Simulation summary

NaLaO2, (110) slab, about 8 Å thick, with Lu for the outermost La | GGA-PBEsol | E_vac − E_CBM 2.3 eV
MoPt2(001) surface [Immm], 16.5 Å film | optB88-vdW (remark: doubtful: it includes the strain energy of another functional's geometry) | surface energy γ 2.5 J/m2
Cd2Hg3SeTe4(100) surface [Imm2], 9.1 Å film | LAK | ionization potential (IP) 5.2 eV
IrSi, (100) film, about 8 Å thick, with Cu for the outermost Si | GGA-PBE | computed bandgap 0.0 eV
ZrSi2GeO8 [P2/m] | MACE-MPA-0 (machine-learned potential) | shear modulus (VRH average) 139.7 GPa | Hill-averaged Young's modulus 350.1 GPa | highest zone-center phonon frequency of the computed cell 839.1 cm^-1 | alloy formation enthalpy from the P2/m parent compounds ZrGe3O8 and ZrSi3O8 2.931 meV per atom
PbS [P63mc], Sb atom occupying a S lattice site (Sb_S), 1 in 18 | HSE | computed largest gap near E_F 0.303 eV | net magnetic moment of the simulation cell (spin only) 1 Bohr magnetons | maximum local spin moment 0.032 Bohr magnetons; vs experiment: undoped PbS (Fm-3m): band gap 0.4 eV (298 K)
PtSSe [P21/m], sheet, 1 layer | PBE+D3(BJ) | ionization potential (IP) 5.9 eV
Hf4Se3S5 [Cm], ultrathin sheet, 3 layers | r²SCAN+rVV10 | computed smallest valence-to-conduction band gap at the same k-point 1.020 eV
rock salt CaTe [Fm-3m] | PET-MAD-S 1.6 (machine-learned potential) | cell volume per atom 33 Å³/atom; vs experiment: volume 31.93 Å³/atom (diffraction)
CaMnSn(100) surface [P4/nmm], 8.9 Å film | GGA-PBEsol (remark: not the ground state) | total magnetic moment per atom 1.2 μB per atom
fluorite-type CoSi2(111) surface [Fm-3m], 9.2 Å film | GGA-PBE | DOS within ~0.2 eV of E_F 0.660 states/eV per atom
InGaAlP3 [C2221], (110) surface, 5.3 Å film | GGA-PBEsol | nearest-neighbor distance averaged over all atoms 2.364 Å | film thickness t from the outermost nuclear positions 6.534 Å | separation of the closest pair of atoms 2.204 Å
Ga5AlAs6 [P3m1], neutral Ga vacancy defect (Vac_Ga) (site 2 of 5), 36-atom cell, from the pure elements | PET-OMat-S (machine-learned potential) | formation energy 3.1 eV
wurtzite GaP [P63mc], (10-10) surface, 10.0 Å film | PET-OMat-S (machine-learned potential) | surface energy γ 0.6 J/m2; vs experiment: GaP (F-43m): surface energy 1.5 J/m² (single crystal, (110) face, indentation bend fracture)
HfZrN2 [P-3m1], neutral Hf vacancy defect (Vac_Hf) (site 2 of 2), 36-atom cell | GGA-PBEsol | DOS within ~0.4 eV of E_F 0.276 states/eV per atom
Cu2MnSnS4 [Fmm2] | r²SCAN+rVV10 | maximum local spin moment 4.136 Bohr magnetons; vs experiment: Cu2MnSnS4 (I-42m): ordered moment 4.28 μB (single crystal, for Mn, 2 K, single-crystal neutron diffraction)
WMoN2 [P3m1], O atom occupying a N lattice site (O_N) (site 4 of 4), 1 in 16 | PBE+U | DOS within ~0.4 eV of E_F 0.380 states/eV per atom
Ta2O3Se [P3m1] | PBE+D3(BJ) | DOS within ~0.4 eV of E_F 0.694 states/eV per atom
SnS2, ultrathin sheet | GGA-PBEsol | E_vac − E_CBM 5.2 eV
K2Be2AsP [P-6m2] | HSE | computed largest gap near E_F 1.602 eV | computed electronic gap between occupied and empty levels 1.602 eV
Zn2Sn2P3As [C2], S atom occupying a P lattice site (S_P) (site 2 of 2), under -1% of biaxial strain in the (010) plane ({100} on the underlying tetragonal axes), 16.7% S | GGA-PBEsol | length of lattice vector a 12.60 Å | lattice parameter b 5.799 Å | c 5.624 Å | ⟨d_NN⟩ (dopant site, 4-fold coordination) 2.501 Å | ΔV/V (per-atom volumes) 1.181 %
willemite-II Si3N4 [I-43d], neutral H interstitial (H_i), 28-atom cell, from the pure elements | GGA-PBE (remark: doubtful: it includes the strain energy of another functional's geometry) | formation energy 3.5 eV
TaNbC2(110) surface [P4/mmm], 6.7 Å film | r²SCAN+D3(BJ) | surface energy γ 2.0 J/m2
Li4Mg4As3P [P-43m] | GGA-PBEsol | m_h* (harmonic average over directions) 0.300 m_0 | shear modulus (VRH average) 38.76 GPa | Hill-averaged Young's modulus 92.69 GPa | highest zone-center phonon frequency of the computed cell 416.4 cm^-1 | alloy formation enthalpy from the F-43m parent compounds LiMgP and LiMgAs 2.452 meV per atom | Poisson's ratio (Voigt–Reuss–Hill average) 0.196